Computed values

r2SCAN meta-GGA predicts that lead tin tetrafluoride (space group P4/mmm, #123) has a volume of 16.9 Å^3/atom.

r2SCAN meta-GGA predicts that Ca₂HfTiO₆ (space group P2₁/c, #14) has a volume of 11.9 Å^3/atom.

r2SCAN meta-GGA gives Sr₂CrIrO₆ (space group I4/m, #87) a volume of 11.8 Å^3/atom.

r2SCAN meta-GGA gives LiMnNiSi (space group P4/nmm, #129) a volume of 11.7 Å^3/atom.

r2SCAN meta-GGA gives Li₂NdPb₆ (space group F4̄3m, #216) a volume of 28.2 Å^3/atom.

r2SCAN+U gives Sr₂MnReO₆ (space group R3̄, #148) a volume of 12.8 Å^3/atom.

r2SCAN+rVV10 predicts that K₃InBr₄ (space group I4/mmm, #139) has a volume of 35.0 Å^3/atom.

r2SCAN+U predicts that U₈O₁₉ (space group P6₃/mcm, #193) has a volume of 15.2 Å^3/atom.

r2SCAN meta-GGA predicts that Y₂BeThO₆ (space group Cmc2₁, #36) has a volume of 13.0 Å^3/atom.

r2SCAN+U gives Na2MgFeO4 (space group P2/c) a volume of 10.4 Å^3/atom.

GGA-PBE gives Zr4Os5Al (space group P4/mmm) a volume of 16.9 Å^3/atom.

GGA-PBE predicts that dirubidium telluride (space group I4/mmm, #139) has a volume of 44.3 Å^3/atom.

Measurements on WIr3 (P63/mmc) find a volume of 14.35 Å³/atom (diffraction). GGA-PBE gives WIr3 (space group Pm-3m) a volume of 14.8 Å^3/atom.

GGA-PBE predicts that W₃Ir₇Cu₁₀ (space group P4/mmm, #123) (non-spin-polarized) has a volume of 13.5 Å^3/atom.

Experiment gives Tl2PS3 (Pbca) a volume of 25.91 Å³/atom (diffraction). r2SCAN+rVV10 gives Tl2PS3 (space group P-1) a volume of 26.9 Å^3/atom.

HSE06 hybrid DFT gives SrMgGe2O6 (space group C2/c) a volume of 12.6 Å^3/atom.